Simulation summary

Within r2SCAN meta-GGA, SrHI3O9 [P2_1/c, monoclinic] is found to have an atomisation energy per atom of 3.30 eV per atom. Within HSE06+D3, Ag6Mo10O33 [P-1, triclinic] is found to have a high-frequency dielectric constant of 4.30. In the lab, W10O29 (P2/m) shows a volume of 13.67 Å³/atom (diffraction). Magnéli phase W10O29 was studied in PBE+U, where its volume per atom equals 14.3 Å³/atom. In experiments on WB (I41/amd), a = 3.115, c = 16.93 Å (α, MoB type). tetragonal tungsten monoboride was studied in DFT (PBEsol), where its unit-cell parameter a equals 3.120 Å and its unit cell dimension c equals 16.856 Å. YNiSi3 [Cmmm, orthorhombic] was studied in r2SCAN meta-GGA, where its heat of formation equals -0.71 eV per atom. In the lab, La2O3 (P-3m1) shows a bulk modulus of 113 GPa (powder, high-pressure equation of state). hexagonal lanthanum(III) oxide was studied in vdW-DF-cx, Reuss's bound, as under hydrostatic pressure, where its bulk modulus equals 116 GPa. In the lab, FeS2 (Pa-3) shows a volume of 13.25 Å³/atom (diffraction). Within PBEsol, at 300 K with vibrations, on the crystal relaxed again in that, iron pyrite (FeS2) is found to have a volume per atom of 12.7 Å³/atom. Within optB86b-vdW, Na3Sn2ClF6 [R-3c, rhombohedral] is found to have a volume per atom of 17.0 Å³/atom. Within PBE+D3, mercury thiochromite (HgCr2S4) [Fd-3m, cubic] (remark: D3 may have made this false; the same as without the splitting, since it is a metal in PBE+D3) is found to have a maximum phonon frequency at Γ with the non-analytical term correction of 380 cm^-1. Measurements on RhGe (Pnma) find a formation enthalpy of -113.8 kJ/mol (direct synthesis calorimetry). Within r²SCAN-L, MnP-type rhodium monogermanide is found to have a heat of formation of -0.50 eV per atom. Experiment gives Mg3(BO3)2 (Pnnm) a static permittivity of 7.2 (ceramic, at 16 GHz). Within B3LYP, Mg3(BO3)2 [Pnnm] is found to have a static dielectric constant of 7.5. As measured, SrGa2O4 (P21/c) has a volume of 14.42 Å³/atom (diffraction). SrGa2O4 [P21/c] was studied in r²SCAN+rVV10, where its volume per atom equals 14.2 Å³/atom. Within optB88-vdW, β-triniobium octabromide is found to have a heat of formation of -0.99 eV per atom. jalpaite Ag3CuS2 was studied in vdW-DF3-opt2, where its heat of formation equals -0.07 eV per atom. ZnS2 [Pa-3] was studied in BLYP, where its heat of formation equals -0.34 eV per atom. In the lab, HgIn2Te4 (I-42m) shows a static permittivity of 9.64 (defect stannite, single crystal, along c, 300 K, infrared reflectivity). HgIn2Te4 [I-42m, tetragonal] was studied in r²SCAN0, where its static dielectric constant equals 12.4. Measurements on Ag2Mo2O7 (P-1) find a static permittivity of 13.3 (ceramic, microwave frequency, sintered at 460 °C). disilver dimolybdate (Ag2Mo2O7) [P-1, triclinic] was studied in DFT (PBE) (remark: it relaxed far from the starting structure), where its static dielectric constant equals 15.3. Experimentally, YS (Fm-3m) has a = 5.5 Å (NaCl structure). Within r2SCAN meta-GGA, rock-salt yttrium monosulphide is found to have a unit-cell parameter a of 5.526 Å. magnesium aluminum oxide spinel (at the r2SCAN geometry) was studied in QSGW with the vertex, where its calculated energy gap equals 9.52 eV. Within HSE06 with spin-orbit coupling, KNb3O8 [Cmcm] (on the r2SCAN structure) is found to have a calculated E_g^dir of 4.26 eV. When CeS (Fm-3m) is measured, the volume is 24.11 Å³/atom (diffraction). Within rev-vdW-DF2, rock-salt cerium monosulfide is found to have a volume per atom of 22.8 Å³/atom. Within revTPSS, orthorhombic holmium orthocobaltite is found to have a heat of formation of -2.39 eV per atom. Measurements on KN3 (I4/mcm) find a formation enthalpy of -0.33 kcal/mol. tetragonal KN3 [I4/mcm] was studied in DFT (PBEsol), where its heat of formation equals -0.21 eV per atom. Experiment gives K2SiO3 (P21/c) a volume of 16.80 Å³/atom (diffraction). Within DFT (PBE), K2SiO3 [P21/c] (remark: it relaxed far from the starting structure) is found to have a volume per atom of 17.8 Å³/atom. Experimentally, BaMoO4 (I41/a) has a volume of 16.67 Å³/atom (298 K, diffraction). scheelite-type BaMoO4 [I41/a] was studied in vdW-DF3-opt2, where its volume per atom equals 16.6 Å³/atom. As measured, Na7Co2O6 (C2/c) has a volume of 14.47 Å³/atom (diffraction). Within rVV10, Na7Co2O6 [C2/c] is found to have a volume per atom of 14.3 Å³/atom. Within evGW0, cesium hexaiodotellurate (Cs2TeI6) [Fm-3m, cubic] (at the r2SCAN+rVV10 geometry) is found to have a calculated E_g^dir of 2.92 eV. Measurements on Co2TiAl (Fm-3m) find a = 5.847 Å (L2_1 (Heusler)). L21 Co2TiAl was studied in LAK, where its unit-cell parameter a equals 5.919 Å. Measurements on BeAl2O4 (Pnma) find a formation enthalpy of -549.8 kcal/mol (chrysoberyl). Within vdW-DF2, olivine-type beryllium aluminum oxide is found to have a heat of formation of -3.30 eV per atom. orthorhombic europium trifluoride was studied in B3LYP, where its local spin moment on Eu equals 5.89 μ_B. Experiment gives InVO4 (Cmcm) a volume of 13.53 Å³/atom (diffraction). Within B3LYP, InVO4 [Cmcm] is found to have a volume per atom of 14.1 Å³/atom. As measured, TlBr (Pm-3m) has a = 3.97 Å (cubic). Within optB88-vdW, CsCl-type TlBr [Pm-3m] is found to have a unit-cell parameter a of 3.994 Å.